Q: What does DFT (r2SCAN) give for In (I4/mmm)?
A: The mean atomic volume is 26.3 Å^3/atom.
When In (I4/mmm) is measured, the volume is 26.02 Å³/atom (diffraction).

Task: estimate the DFT (r2SCAN) result for Ni2AgGe (Fm-3m) (fixed Ni2AgSn cell).
Answer: magnetization M 0.00 Bohr magnetons per atom

Task: estimate the DFT-LDA result for CdSnS2 (P-4m2) (fixed CdZnS2 cell).
Answer: average band velocity magnitude at EF 3.221 10⁵ m/s

Q: What does DFT (PBEsol) give for L12 LuPt3 (Pm-3m)?
A: The intrinsic resistivity at 300 K is 14.4 μΩ·cm.

Task: estimate the DFT (PBE) result for HfN (P6_3/mmc) (fixed NbN cell).
Answer: DOS near EF (about ±0.2 eV) 0.311 states/eV per atom

Task: estimate the DFT (PBEsol) result for CdI2-type PdTe2 (at 2 GPa).
Answer: relative volume change -2.704 %

Q: What does DFT (r2SCAN) give for cubic Rb2S (ε_[001] = +1.5%, uniaxial) (remark: doubtful)?
A: The hole effective mass (harmonic mean over directions) is 2.803 m_0.

Q: What does PET-OMAD-S (machine-learned potential) give for ZrW3N4 (Pm-3m)?
A: The VRH shear modulus G is 114.6 GPa, the Hill-averaged Young's modulus is 311.7 GPa, the C11 is 648.6 GPa, the C12 is 234.4 GPa, the C44 is 75.36 GPa and the ν (Hill average) is 0.360.

Q: What does GW (G0W0@PBE) give for NaCl?
A: The theoretical energy gap is 8.12 eV.
Experiment gives it a band gap of 8.5 eV.

Task: estimate the DFT-LDA result for KInSe2 (I4/mcm).
Answer: bulk elastic modulus 28 GPa

Q: What does PBE0 give for ZnTe?
A: The theoretical energy gap is 2.98 eV.
As measured, it has a band gap of 2.28 eV (298 K).

Task: estimate the LAK result for RuWN (P4/nmm) (remark: doubtful: it includes the strain energy of another functional's geometry).
Answer: formation energy per atom 0.00 eV per atom

Q: What does DFT (PBEsol) give for CdZn (Fd-3m) (remark: doubtful: the cell is unstable against strain in DFT)?
A: The C11 is 35.71 GPa, the C12 is 75.74 GPa and the C44 is -19.77 GPa.

Task: estimate the DFT (PBE) result for defect chalcopyrite HgGa2Te4.
Answer: electron effective mass m* 0.08 m_0

Q: What does DFT (r2SCAN) give for β-Sn (I4_1/amd) (-0.8% biaxial strain parallel to (001))?
A: The in-plane ρλ product is 8.297 10⁻¹⁶ Ω m² and the c-axis resistivity scaling figure of merit (ρ0λ) is 9.499 10⁻¹⁶ Ω m².

Task: estimate the RPBE+D3 result for In2AlN3 (Imm2).
Answer: electron effective mass m* 0.10 m_0